At the AM05 level, NiCuAl [Cm] shows a density of states within about 0.2 eV of the Fermi level of 0.508 states/eV per atom.

At the DFT-PBE level, a (100)-oriented surface of VCoCu [I4mm] (slab thickness = 7.5 Å) shows a net magnetic moment of 0.3 μB per atom.

According to SevenNet-0 (machine-learned potential), NbMo2 [P-3m1] has a volume of 17 Å³ per atom.

According to DFT (LDA), hcp Fe [P63/mmc] has a density of states within about 0.2 eV of the Fermi level of 1.184 states/eV per atom and a mean Fermi velocity of 3.817 10⁵ m/s.

According to DFT-r2SCAN, a (001)-oriented surface of CsI3 (cesium triiodide) [Pnma] (slab thickness = 15.1 Å) has a surface energy of 0.1 J/m².

At the Stillinger-Weber (force field) level, Cd2HgS2Te [P3m1] shows a volume of 28 Å³ per atom.

According to r²SCAN+D3(BJ), a sheet of Sb2S3 [R-3m] (2 layers) has an ionization potential of 5.8 eV.

At the HSE06@PBE level, a (10-10)-oriented surface of wurtzite cadmium sulfide [P63mc] (slab thickness = 10.7 Å) shows a calculated band gap of 2.3 eV. As measured, bulk CdS (P63mc) has a band gap of 2.42 eV.